Simulation summary

1. cubic TiRh2Al intermetallic (Fm-3m), fixed TiCo2Al cell: r2SCAN average distance from each atom to its closest neighbor 2.511 Å, average distance from the Rh site to its 8 nearest neighbors 2.511 Å
2. L12 Pd3V, under uniaxial strain of +1.5% in the [001] direction: PBEsol net magnetization 0.3 μB/atom
3. NiAs-type barium monoxide (P63/mmc): evGW0@r2SCAN computed minimum vertical band gap 4.007 eV, median energy of optical transitions 9.342 eV [measured: BaO (NaCl type, Fm-3m): smallest direct gap = 3.98 eV (single crystal, 2 K, direct gap at X point)]
4. MnGe (P6/mmm), spins alternating (0001) planes: AM05 density of states within about 0.4 eV of the Fermi energy 0.923 states/eV per atom, largest single-site spin moment (m_max) 1.930 μ_B [measured: MnGe (P213): ordered moment = 1.81 μB (for Mn, in a model of a helix of constant moment, at 1.8 K, by neutron diffraction, on a powder)]
5. trigonal ordered Cs0.5K2Li0.5Bi (P3m1): r2SCAN E_form -0.5 eV per atom
6. tetragonal Br2I2PbRb2 (I4/mmm): vdW-DF3-opt2 V/N 44 Å^3/atom
7. tetragonal V4AlSn intermetallic (I422), fixed Ta4AlSn cell: PBEsol bulk modulus 58 GPa
8. tetragonal Pt4Ni3Sn intermetallic (I4/mmm), ferromagnetic (100) sheets with alternating magnetization: r2SCAN net magnetization 0.0 μB/atom
9. Fe4CoPdNi2 (I4/mmm): PET-OMat-S (machine-learned potential) V/N 12 Å^3/atom
10. beta-cesium lead tribromide: HSE06 computed minimum vertical band gap 2.517 eV
11. tetragonal NiPtIr6 intermetallic (P4/nmm): SevenNet-0 (machine-learned potential) elastic stiffness constant C44 86.16 GPa, νH 0.401, vL (polycrystal) 4.393 km s⁻¹, polycrystalline shear wave velocity 1.786 km s⁻¹, Debye temperature ΘD from the average sound velocity 248.1 K
12. tetragonal Rh3Ni3Ag2Al8 intermetallic (P4/mmm): WC density of states within about 0.4 eV of the Fermi energy 0.409 states/eV per atom
13. orthorhombic barium cobalt rhodium phosphide BaCoRh4P2 (Immm): HSE06 computed band gap 0.0 eV
14. C12H8Br2AuN4 (P-1), at 7.5 GPa: PBEsol+D3 (remark: doubtful: the average over energy may be far from the value at the Fermi level itself, and can even change the other way) density of states within about 0.4 eV of the Fermi energy 0.103 states/eV per atom
15. monoclinic Ta2IrNi8 intermetallic (C2/m): HSE06 density of states within about 0.4 eV of the Fermi energy 0.580 states/eV per atom
16. MgAgScSe3 (Cm): HSE06 computed minimum vertical band gap 2.798 eV
17. hexagonal potassium bismuthide (P63/mmc), under an applied pressure of 4 GPa: r2SCAN (remark: without LO-TO splitting) ω_max(Γ) 168 1/cm
18. In2Ru (P4/mmm): SevenNet-0 (machine-learned potential) E_form -0.1 eV per atom
19. tetragonal FePtPdCu intermetallic (I-4m2): PBEsol unit cell dimension a 3.887 Å, lattice parameter c 7.021 Å, mass density 13.18 g/cm^3, average distance from each atom to its closest neighbor 2.619 Å
20. Ca3In2O6 (I4/mmm), at 6 GPa: r2SCAN threshold energy for strong absorption (10 per micrometer) 4.579 eV, reflectance at 589 nm 11.58 %, real part of the complex refractive index at 589 nm 2.032, extinction coefficient at 589 nm 0.000, real part of the complex refractive index at 193 nm 2.437, extinction coefficient at 193 nm 0.778
21. tetragonal calcium bismuth oxide Ca5Bi2O2 (P4/mmm), ε_biax = +2.4% in the (001) plane: evGW0@r2SCAN threshold energy for strong absorption (10 per micrometer) 2.771 eV, reflectance at 589 nm 22.75 %, real part of the complex refractive index at 589 nm 2.824, extinction coefficient at 589 nm 0.000, real part of the complex refractive index at 193 nm 1.458, extinction coefficient at 193 nm 2.289
22. monoclinic S2SeSn3 (C2/c): PBEsol average distance from the Sn site to its 6 nearest neighbors 2.907 Å
23. trigonal molybdenum indium oxide MoInO4 (P-3m1): r2SCAN computed minimum vertical band gap 3.437 eV
24. WO3 (P4/nmm), +4.5% shear strain between [100] and [001]: r2SCAN50 computed band gap 4.7 eV [measured: unstrained WO3 (P21/c): band gap = 2.8 eV (approximate)]